Calculated properties

DFT (PBEsol) run on Nb₂Zr₄C₃N₃ (P3̄m1, #164), +3.6% uniaxial strain along [11-20], other dimensions held finished: mean density of states in a window of roughly ±0.4 eV centred on EF = 0.307 states/eV per atom, elastic strain energy = 22.13 meV atom⁻¹, uniaxial tensile stress (negative in compression) = 16.12 GPa
DFT (PBE) run on Pb₄ZnSSe₄ (I4mm, #107) finished: volume = 28.0 Å^3/atom
DFT-LDA run on Mo₂SeTe₃ (P6̄m2, #187), P3m1 order with 15% unlike pairs finished: GH = 34.20 GPa, Young's modulus (Voigt–Reuss–Hill average) = 82.49 GPa, frequency of the highest optical mode at Γ in the computed cell = 333.6 1/cm, isotropic Poisson ratio (VRH) = 0.206
DFT (PBE) run on AlCd₂AgS₄ (Pmn2₁, #31), +1% biaxial strain in the (001) plane (remark: doubtful: it includes the strain energy of another functional's geometry) finished: elastic strain energy = -4.535 meV atom⁻¹
PET-OMat-S (machine-learned potential) run on Al₂Rh₆Nb₃Ti (P3̄m1, #164) finished: E_form = -0.59 eV per atom
r2SCAN meta-GGA run on MgCdZn4O6 (Cm) (remark: doubtful: it includes the strain energy of another functional's geometry) finished: E_form = -1.74 eV per atom
PBE+D3(BJ) run on AlBNP (P6̄m2, #187), +3% shear strain between [1-100] and [11-20] finished: mean distance to the closest neighbouring atom = 1.818 Å, shortest Al nearest-neighbour distance = 1.820 Å, maximum distance from Al to its first-shell neighbors = 1.830 Å
r²SCAN+D3(BJ) run on Zr₂YNaO₆ (Amm2, #38), at 6 GPa finished: harmonic mean of the directional hole effective masses = 1.626 m₀
PBE+D3(BJ) run on AlBN₂ (Amm2, #38) finished: volume = 10.7 Å^3/atom
r2SCAN meta-GGA run on V₃CdMgO₈ (P6₃mc, #186) finished: magnetic moment per atom = 0.23 μB per atom
PBE0 run on InCu₂ScO₄ (C2/m, #12), +3% biaxial strain in the (010) plane, other dimensions held finished: calculated smallest valence-to-conduction band gap at the same k-point = 3.162 eV
MACE-MPA-0 (machine-learned potential) run on AlGa₅N₅P (P3m1, #156) finished: E_form = -0.53 eV per atom
r2SCAN meta-GGA run on Sn₃GeSi₂N₈ (Pm, #6), at 4 GPa finished: a-axis length = 8.012 Å, b lattice parameter = 3.148 Å, lattice constant c = 8.276 Å, density = 5.409 g/cm^3, mean distance to the closest neighbouring atom = 1.831 Å, shortest Si nearest-neighbour distance = 1.711 Å
DFT-LDA run on ReWSe₄, two-dimensional structure finished: vacuum work function = 4.43 eV
DFT (PBE) run on Al₃GaB₂As₆ (Cm, #8), -0.5% biaxial strain in the (001) plane finished: electron band mass = 0.22 m₀
PET-MAD-S 1.6 (machine-learned potential) run on TiSiC₂ (P3m1, #156) finished: GH = 97.31 GPa, Young's modulus (Voigt–Reuss–Hill average) = 248.8 GPa, elastic stiffness c11 = 353.7 GPa, elastic stiffness c12 = 127.7 GPa, elastic stiffness c13 = 126.1 GPa, elastic stiffness c33 = 243.7 GPa
vdW-DF-C09 run on SnSi2O6 (C2) finished: volume = 12.9 Å^3/atom
rSCAN run on Ga (I4̄3d, #220) finished: mean density of states in a window of roughly ±0.2 eV centred on EF = 0.373 states/eV per atom
DFT-LDA run on SbSBr (Pnma, #62), +1.2% biaxial strain in the (100) plane finished: volume = 25.0 Å^3/atom [experiment: unstrained SbSBr (Pnma): volume = 26.01 Å³/atom (diffraction)]
DFT (PBEsol) run on Cd2SSe (P3m1), +0.75% biaxial strain in the (0001) plane finished: elastic strain energy = 0.740 meV atom⁻¹
PBE+D3(BJ) run on InAlS3 (Cm), -2% uniaxial strain along [010] finished: electron band mass = 0.40 m₀
revPBE run on AlGaY₆N₈ (P3m1, #156) finished: calculated energy band gap = 1.21 eV
PET-OMAD-S (machine-learned potential) run on 6H-SiC, started as P63mc (form 2) finished: relative energy E_rel (reference: R3m structure) = -0.42 meV atom⁻¹
DFT-LDA run on MoSn2 (P6222), on the lattice of MoPb2 (remark: doubtful: the gap is so narrow that the bands may be crossed or inverted) finished: calculated energy band gap = 0.06 eV
PBE+D3(BJ) run on MoWS₃Se (P3m1, #156), +0.8% biaxial strain in the (0001) plane finished: elastic strain energy = 1.796 meV atom⁻¹, average in-plane stress (tensile positive) = 2.138 GPa
GW (G₀W₀@PBE) run on ZrHfS₃Se (P3m1, #156), -1% uniaxial strain along [0001] finished: calculated energy band gap = 1.11 eV
MACE-MPA-0 (machine-learned potential) run on CuAlCo₂ (P6̄m2, #187) (remark: without LO-TO splitting) finished: highest optical phonon frequency at Γ = 310 1/cm
DFT (PBEsol) run on Al2PSb (R3m), at 6 GPa (remark: without LO-TO splitting) finished: highest optical phonon frequency at Γ = 454 1/cm
PBE+U run on SnV₂MnO₆ (P2₁/m, #11) finished: a-axis length = 5.233 Å, b lattice parameter = 7.805 Å, lattice constant c = 5.418 Å, angle between the a and c axes of the conventional cell = 90.20 °
DFT (PBE) run on CdAg (Pm-3m) finished: mean density of states in a window of roughly ±0.2 eV centred on EF = 0.260 states/eV per atom, Fermi velocity averaged over the Fermi surface = 14.53 10⁵ m/s
PBE+D3(BJ) run on Al₂Ga₂PAs₃ (Cm, #8) finished: electron band mass = 0.09 m₀
DFT-LDA run on Sr2RuNbO6 (I4/m) finished: magnetic moment per atom = 0.08 μB per atom